Computed values

PBEsol+SOC gives PbMnSc (P6_3/mmc) a magnetic moment per atom of 0.95 μB/atom.
HSE06 hybrid DFT gives SrCaNI (P-3m1) (-1.5% biaxial strain in the (0001) plane, other dimensions held) a calculated minimum vertical band gap of 3.100 eV.
Measurements on unstrained Bi2O3 (β, tetragonal, P-421c) find a band gap of 2.58 eV. MS0 gives alpha-Bi2O3 (P2_1/c) (biaxial ε_∥ = -0.8%, (001) plane) a calculated minimum vertical band gap of 2.686 eV.
PET-OMAD-S (machine-learned potential) gives KNaCdSe2 (I-4m2) an elastic modulus C44 of 0.70 GPa and a Poisson's ratio (Voigt–Reuss–Hill average) of 0.375.
HSE06 hybrid DFT predicts that Zn3MgHg2S6 (Cm) ([001]–[010] shear strain: +4.5%) has a calculated minimum vertical band gap of 1.786 eV, a ΔE vs. the undeformed cell of 3.266 meV/atom and a shear stress σ_s of 1.041 GPa.
r2SCAN meta-GGA gives TaCaNO2 (I4/mcm) a mean clamped-ion dielectric constant of 6.992 and a mean long-wavelength refractive index of 2.644.
r2SCAN meta-GGA gives elpasolite CuKCs2F6 ((111)-plane biaxial strain: -2.4%, cell clamped out of plane) a magnetic moment per atom of 0.20 μB/atom.
r2SCAN+D3(BJ) predicts that ZnCdSn2O6 (R3) has a static k value of 14.7.
HSE03 predicts that NiAgCu3 (R3m) has a calculated bandgap of 0.00 eV.
HSE06 hybrid DFT predicts that Al3CoLa3Si2 (P-62m) has a lowest Γ-point phonon frequency excluding acoustic modes (imaginary reported as negative) of 111.4 cm⁻¹.
r2SCAN meta-GGA predicts that Ga3AgSr (Fmm2) has a volume per atom of 21.3 A^3/atom.
PET-OMAD-S (machine-learned potential) gives Mo2Ti3Nb4 (P-3m1) an elastic modulus C44 of 35.44 GPa, a Poisson's ratio (Voigt–Reuss–Hill average) of 0.401, a longitudinal sound speed in the polycrystalline material of 4.927 km/s, a v_t (polycrystal) of 2.002 km/s and a Θ_D (elastic) of 265.4 K.
r2SCAN+SOC gives HgAgLiSiSe3Te (P1) a volume per atom of 26.2 A^3/atom.
r2SCAN meta-GGA predicts that FeNiCu2 (P4mm) has a calculated bandgap of 0.00 eV.
PET-OMat-S (machine-learned potential) gives IrCu2Ti (Fm-3m) (remark: without LO-TO splitting) a top zone-centre optical mode of 216 cm⁻¹.
Measurements on unstrained As2Te3 (C2/m) find a volume of 28.25 Å³/atom (diffraction). rVV10 predicts that rhombohedral As2Te3 (biaxial ε_∥ = +0.8%, (0001) plane) has a volume per atom of 29.7 A^3/atom.
DFT (PBEsol) predicts that Mo7Ir (Pm-3) has a G_H of 126.8 GPa, a polycrystalline Young's modulus (Hill) of 332.1 GPa, an elastic modulus C11 of 538.7 GPa, an elastic modulus C12 of 166.3 GPa, an elastic modulus C44 of 97.65 GPa and a Poisson's ratio (Voigt–Reuss–Hill average) of 0.309.
r2SCAN+D3(BJ) gives SbB3N4 (P-4m2) a volume per atom of 8.1 A^3/atom.
PET-OMat-S (machine-learned potential) gives Mn2CoGe (F-43m) (-1% biaxial strain in the (001) plane) a ΔE vs. the undeformed cell of 1.819 meV/atom and a mean in-plane stress σ_∥ (positive = tensile) of -2.489 GPa.
When unstrained InP (zinc blende, F-43m) is measured, the highest zone-centre phonon is 302 cm⁻¹ (confocal micro-Raman). GFN1-xTB (tight binding) predicts that rocksalt InP (Fm-3m) (biaxial ε_∥ = -0.5%, (110) plane) (remark: without LO-TO splitting) has a top zone-centre optical mode of 248 cm⁻¹.
HSE06+BSE predicts that Ca3N2 (P-3m1) has an E_b (lowest direct exciton) of 0.482 eV and a refractive index n at 589 nm with electron-hole interaction of 2.857.
r2SCAN meta-GGA predicts that Ru2LaB2 (Fddd) has a density of electronic states g(E) within roughly 0.2 eV on either side of the Fermi level of 0.402 states/eV per atom.
r2SCAN meta-GGA gives PbSiS2Se2 (C2) a hole effective mass m_h* harmonically averaged over directions of 0.597 m₀, a G_H of 9.94 GPa, a polycrystalline Young's modulus (Hill) of 24.85 GPa, a Poisson's ratio (Voigt–Reuss–Hill average) of 0.251 and a longitudinal sound speed in the polycrystalline material of 2.596 km/s.
HSE06 hybrid DFT predicts that Mg4GeSe3S2 (Cm) has a calculated bandgap of 1.53 eV.
DFT (PBEsol) predicts that VTi2Si3 (Amm2) (biaxial ε_∥ = -1.6%, (100) plane) has a density of electronic states g(E) within roughly 0.2 eV on either side of the Fermi level of 0.603 states/eV per atom, a ΔE vs. the undeformed cell of 4.303 meV/atom and a mean in-plane stress σ_∥ (positive = tensile) of -3.393 GPa.
DFT (PBEsol) gives ordered Ga0.8Al0.2 (C2/m) a density ρ of 5.859 g/cm3, a mean nearest-neighbour distance of 2.838 angstrom, a unit-cell edge length a of 8.954 angstrom, a length of lattice vector b of 4.189 angstrom, a lattice parameter c of 6.406 angstrom and an angle β between the conventional lattice vectors a and c of 133.8 degrees.
r2SCAN meta-GGA gives AgPd2As (Fm-3m) a density ρ of 10.36 g/cm3, a mean nearest-neighbour distance of 2.741 angstrom, a unit-cell edge length a of 6.331 angstrom and an average distance from the As site to its 8 nearest neighbors of 2.741 angstrom.
r2SCAN meta-GGA predicts that LaSr2LiSe4 (P2/m) has a lowest Γ-point phonon frequency excluding acoustic modes (imaginary reported as negative) of -56.34 cm⁻¹, a mean clamped-ion dielectric constant of 5.246 and a mean long-wavelength refractive index of 2.290.
As measured, NaCsS (P4/nmm) has a volume of 30.43 Å³/atom (diffraction). PET-OMAD-S (machine-learned potential) predicts that NaCsS (R-3m) has a volume per atom of 33.3 A^3/atom.
DFT (PBEsol) predicts that ZnSr2Se2F2 (P-4m2) (with the lattice vectors of Sr2ZnTe2F2) has a lowest Γ-point phonon frequency excluding acoustic modes (imaginary reported as negative) of 45.38 cm⁻¹.
DFT (PBEsol) predicts that WZn2MgN4 (I-42m) has a static k value of 11.9.
PBEsol+DMFT predicts that MoLi3O3F3 (R3) (biaxial ε_∥ = +1%, (0001) plane) has a largest persistent d-electron local moment in the paramagnet of 0.017 Bohr magnetons and a maximum equal-time d-shell moment of 1.538 Bohr magnetons.